{"formula": "rock-salt ScC", "sg": "Fm-3m", "case": "(001) surface, 13.9 Å film", "xc": "rVV10", "DOS within ~0.2 eV of EF [states/eV per atom]": 0.807}
{"formula": "Ti2Pt2GeSi", "sg": "R3m", "case": "neutral Ti antisite on the Pt site (next to 1 Ge, 3 Si and 4 Ti), cell size N_atoms = 24", "xc": "GGA-PBEsol", "net magnetic moment of the simulation cell (spin only) [μ_B]": 4, "maximum site-projected spin moment [μ_B]": 1.127}
{"formula": "Cd2MgZnS2Se2", "sg": "Fmm2", "xc": "GGA-PBE", "bulk modulus K [GPa]": 53}
{"formula": "tetragonal Fe2B", "sg": "I4/mcm", "case": "Mn substituting for Fe, substituted fraction x = 1/16", "xc": "PET-OMat-S (machine-learned potential)", "substitution energy [eV]": -0.01}
{"formula": "moncheite (PtTe2)", "case": "(10-10)-oriented surface, 14.0 Å thick film", "xc": "CHGNet 0.3.0 (machine-learned potential)", "surface formation energy [J m⁻²]": 0.36}
{"formula": "MgCd2SeTe2", "sg": "Cm", "case": "(010)-oriented surface, 4.5 Å thick film", "xc": "GGA-PBEsol", "surface formation energy [J m⁻²]": 0.27}
{"formula": "InGaAl2P4", "sg": "P3m1", "case": "(11-20)-oriented surface, 9.8 Å thick film", "xc": "HSE06@PBE", "E_vac − E_CBM [eV]": 3.67}
{"formula": "Ti", "sg": "Fm-3m", "case": "(001) surface, 8.2 Å film", "xc": "GGA-PBEsol", "E_vac − EF [eV]": 4.15, "measured": "Ti (P63/mmc): work function = 4.33 eV"}
{"formula": "tetragonal GeO2", "case": "neutral interstitial O, cell size N_atoms = 24", "xc": "r²SCAN", "maximum host-atom displacement Δr_max [angstrom]": 0.800}
{"formula": "wurtzite AlAs", "sg": "P63mc", "case": "(11-20)-oriented surface, 10.0 Å thick film", "xc": "PBE+D3(BJ)-ATM", "surface formation energy [J m⁻²]": 0.86}
{"formula": "Li2Au3Sn", "sg": "C2/m", "xc": "SevenNet-0 (machine-learned potential)", "remark": "without LO-TO splitting", "ω_max(Γ) [cm^-1]": 296}
{"formula": "rock-salt RbBr", "sg": "Fm-3m", "case": "(110)-oriented surface, 14.5 Å thick film", "xc": "r²SCAN", "ionisation energy [eV]": 5.76}
{"formula": "Ag", "case": "(111)-oriented surface, 12.0 Å thick film", "xc": "DFT-LDA", "surface formation energy [J m⁻²]": 1.37, "measured": "Ag (Fm-3m): mean surface energy = 1.14 J/m² (crystal-vapor)"}
{"formula": "AlInGaTe2S2", "sg": "Pm", "xc": "GGA-PBE", "average In nearest-neighbor distance [angstrom]": 2.654, "average Al nearest-neighbor distance [angstrom]": 2.580}
{"formula": "Al2PAs", "sg": "R3m", "case": "(11-20) surface, 17.8 Å film", "xc": "GGA-PBEsol", "surface formation energy [J m⁻²]": 0.89}
{"formula": "Al4P3As", "sg": "Amm2", "case": "neutral Al vacancy (next to 4 P), under -1.2% of biaxial strain in the (001) plane, 32-atom cell", "xc": "PBE+D3", "remark": "doubtful: the moment doesn't fit the electron count, so bands are partly filled on this k-mesh", "net magnetic moment of the simulation cell (spin only) [μ_B]": 1.637, "maximum site-projected spin moment [μ_B]": 0.401}